With PBE+U, we obtain for cobalt(II) fluoride (CoF$_{2}$) [P4$_{2}$/mnm] (-2.4% biaxial strain in the (001) plane) a largest on-site spin moment of 2.798 Bohr magnetons. Experiment gives unstrained CoF2 (rutile, P42/mnm) an ordered moment of 2.57 μB (powder, for Co, neutron diffraction). With PBE, we obtain for B$_{3}$NAs$_{2}$ [P3m1] a heat of formation of 0.21 eV/atom. Calculations on a nanosheet of Pt$_{2}$SnTeS$_{2}$Se$_{3}$ with PBEsol (remark: doubtful) yield an electron affinity (EA) of 4.69 eV. With optB88-vdW, we obtain for ScCdInC2 [P-4m2] a volume per atom of 17.7 Å3/atom. Calculations on LaCuC$_{2}$O$_{6}$ [R-3] with SevenNet-0 (machine-learned potential) yield a frequency of the lowest Γ-point optical mode (negative values denote imaginary frequencies) of -29.02 1/cm. With r2SCAN, we obtain for InSc$_{2}$YN$_{4}$ [Pmm2] a longest In–neighbour distance in the first coordination sphere of 2.419 Å. Calculations on TiSSe [P3m1] with RPBE yield a density of states N(E) averaged over approximately E$_{F}$ ± 0.2 eV of 0.237 states/eV per atom and a ⟨v$_{F}$⟩ of 3.629 10⁵ m/s. With HSE06, we obtain for a nanosheet of ordered Mg$_{0.5}$Cd$_{0.5}$I$_{1.25}$Cl$_{0.75}$ an electron affinity (EA) of 3.52 eV. Calculations on ordered Hf$_{0.25}$Zr$_{0.5}$Ti$_{0.25}$O$_{2}$ [I-42m] (-3% biaxial strain in the (110) plane, other dimensions held) with MACE-MPA-0 (machine-learned potential) yield a frequency of the lowest Γ-point optical mode (negative values denote imaginary frequencies) of 81.94 1/cm. With LDA (VWN), we obtain for antiperovskite MgCNi$_{3}$ a density of states N(E) averaged over approximately E$_{F}$ ± 0.2 eV of 0.868 states/eV per atom. With PBE, we obtain for a nanosheet of ordered Sn$_{0.5}$Ge$_{0.5}$S (remark: doubtful) an electron affinity (EA) of 3.66 eV. With LDA, we obtain for PdPtTeSe$_{3}$ [Pc] a density of states N(E) averaged over approximately E$_{F}$ ± 0.4 eV of 0.290 states/eV per atom. With PBEsol, we obtain for a nanosheet of HfVTiS$_{6}$ a total magnetic moment per atom of 0.10 Bohr magnetons per atom. With GFN1-xTB (tight binding), we obtain for ordered Sn$_{0.125}$Si$_{0.875}$ [P-43m] a volume per atom of 23.0 Å3/atom. Calculations on Cd5Se2Te3 [Cm] with r2SCAN yield a length of lattice vector a of 14.98 Å, a b-axis length of 4.528 Å, a cell parameter along the c axis of 11.06 Å, a crystallographic density D$_{x}$ of 5.622 g cm⁻³, a mean nearest-neighbour distance of 2.732 Å and a lattice angle β of the conventional cell of 119.7 degrees. Calculations on NbTiZrN$_{3}$ [Imm2] (+1.6% biaxial strain in the (001) plane, other dimensions held) with r2SCAN yield a density of states N(E) averaged over approximately E$_{F}$ ± 0.2 eV of 0.408 states/eV per atom.